Calculations on Er2Te4O11(101) in C2/c with r²SCAN yield a surface energy of 0.38 J/m2. Calculations on HfZr2C in R-3m with the Boltzmann equation for a metal (r²SCAN, scaled by Ziman's formula, with PBEsol's spin-orbit correction) yield a phonon-limited resistivity at 77 K by Ziman's formula in r2SCAN, with any correction for spin-orbit coupling of 9.47 μΩ cm. Calculations on CuAuS in Cmcm with r²SCAN yield a formation energy of -0.15 eV/atom. Calculations on TiV2C3 in C2/m with r²SCAN yield a volume of 9.3 Å³/atom. Calculations on α-potassium nitrate (temperature: 300, bands: hse06, carriers: holes, doping: 19) with r²SCAN's bands fitted to HSE06's (with spin-orbit coupling) yield a band gap of the bands used, in HSE06 with spin-orbit coupling of 4.96 eV. Calculations on the (123) surface of Pd5Al6 in Immm with r²SCAN yield a surface energy of 1.34 J/m2. Measurements on La3GaOS5 (Pnma) find a volume of 21.67 Å³/atom (diffraction). Calculations on La3GaOS5 in Pnma with r²SCAN yield a volume of 22.0 Å³/atom. Calculations on chalcopyrite silver aluminum disulfide with r²SCAN+rVV10 yield a lattice thermal conductivity in its best direction at 300 K by the Boltzmann equation in r2SCAN of 1.13 W/(m K). Calculations on Ca2Pt8Si in Amm2 with r²SCAN yield a formation energy of -0.78 eV/atom. Calculations on In4GeS4 in Pa-3 with HSE yield a theoretical band gap of 2.02 eV. Calculations on MgFeVMo3O14 in P21 with r²SCAN+U yield a formation energy of -2.09 eV/atom. With r²SCAN+rVV10, we obtain for ZnInGaO4 in R3m a largest acousto-optic figure of merit for longitudinal sound of 1.95 10⁻¹⁵ s³/kg, a largest Brillouin figure n⁷p²/ρv of 67.0 10⁻⁹ m² s/kg, a change of the mean refractive index with pressure of -3.37 10⁻³ per GPa and a largest stress-optic coefficient of 5.35 per TPa. Calculations on TiSnO4 in P-421m with HSE yield a theoretical band gap of 3.53 eV. With Meep, on r²SCAN, we obtain for Cu6AgGa6 in Immm a wire-grid extinction ratio at 365 nm of 26.2 dB and a wire-grid transmittance at 365 nm of 72 %. Experiment gives GeS2 (orthorhombic, Fdd2) a density of 3.01 g/cm³ (298 K). Experiment gives GeS2 (phase not stated) a cohesive energy of 3.63 eV per atom (heats of formation). With r²SCAN, we obtain for germanium(IV) sulfide in I-42d a density of 3.13 g/cm³, an energy above competing phases of 7 meV/atom and a cohesive energy of 3.66 eV/atom. Calculations on Zr2Nb2C3 in C2/m (anion: C) with r²SCAN+rVV10 yield an energy of hydrolysis to CH4 of -2.83 eV per H₂O. With r²SCAN, we obtain for malayaite (CaSnSiO5) a theoretical least direct gap of 4.30 eV. Calculations on NGO in Pnma (gap: HSE06, wavelength: 589, thickness: 500) with an independent-particle absorption spectrum (r²SCAN, shifted to HSE06's gap) (remark: 4f levels left out) yield a theoretical height of the onset of absorption above the band gap of 0.11 eV, a refractive index at 589 nm of 2.07 and a birefringence at 589 nm of 0.035. With r²SCAN, we obtain for V3C2 in R-3m a volume of 10.1 Å³/atom. With HSE06+D3, we obtain for CuPt-ordered Ga0.5Al0.5As in R3m a volume of 22.1 Å³/atom. With r²SCAN+rVV10, we obtain for NaInTe2 in I-42d a largest coupling of a longitudinal thickness vibration of 1.7 %, a largest longitudinal piezoelectric stress coefficient of 0.21 C/m², a largest transverse coefficient e31,f of a clamped film of 0.44 C/m², a largest harvesting figure e31,f²/ε of 2.4 GPa and a hydrostatic piezoelectric coefficient of 0.0 pC/N. Calculations on CaHgSn in P63mc with r²SCAN+rVV10 yield a volume of 25.8 Å³/atom. With an index that was given by hand, we obtain for Cu2SiTe3 in Cc (gap: HSE06, wavelength: 532, pitch: 239, height: 266) (remark: with an index that was given by hand) an efficiency of a flat lens's zone at 532 nm of 10.8 %, a film's refractive index n at 532 nm of 3.52 and a film's extinction coefficient k at 532 nm of 1.80. Calculations on eta-Zr3V3N with r²SCAN yield a density of 6.48 g/cm³, an energy above competing phases of 16 meV/atom, a cohesive energy of 5.70 eV/atom and a states at Fermi level of 0.81 per eV per atom.